{"compound": "beta-Ge2Mo", "space_group": "I4/mmm, #139", "method": "PBEsol", "theoretical Eg [eV]": 0.00, "experiment": "Ge2Mo (phase not stated): band gap = 0 eV (metallic, no gap)"}
{"compound": "In2Al2PNSb2", "space_group": "P-4m2", "system": "2 + 2 superlattice", "method": "r²SCAN+rVV10", "theoretical Eg [eV]": 0.00}
{"compound": "InHSe", "space_group": "P-1", "method": "HSE06+D3", "theoretical Eg [eV]": 2.15}
{"compound": "Ti2Pt", "space_group": "I4/mmm", "method": "PBEsol+DMFT", "theoretical Eg [eV]": 0.00}
{"compound": "orthorhombic AlHf2", "space_group": "Cmcm, #63", "method": "r2SCAN", "theoretical Eg [eV]": 0.00}
{"compound": "triclinic AlGe2Ni2Si", "space_group": "P1, #1", "method": "HSE06", "theoretical Eg [eV]": 0.00}
{"compound": "monoclinic BaMgSi2SrZn", "space_group": "Pm, #6", "system": "2/2 superlattice", "method": "HSE06", "theoretical Eg [eV]": 0.00}
{"compound": "trigonal BrCuINa", "space_group": "P3m1, #156", "method": "HSE06", "theoretical Eg [eV]": 2.87}
{"compound": "1T-NbSe2", "space_group": "P-3m1, #164", "method": "rev-vdW-DF2", "theoretical Eg [eV]": 0.00, "experiment": "NbSe2 (P63/mmc): band gap = 0 eV (a metal, no gap)"}
{"compound": "GeP", "system": "isolated sheet, parallel bilayer, P-on-P stacking", "method": "HLE17", "theoretical Eg [eV]": 1.31}
{"compound": "orthorhombic Cr4NbV", "space_group": "Pmma, #51", "system": "2/2 superlattice", "method": "PBEsol", "theoretical Eg [eV]": 0.00}
{"compound": "monoclinic Lu2NbO8Ta", "space_group": "C2, #5", "system": "1/1 superlattice", "method": "DD-PBE0", "theoretical Eg [eV]": 5.85}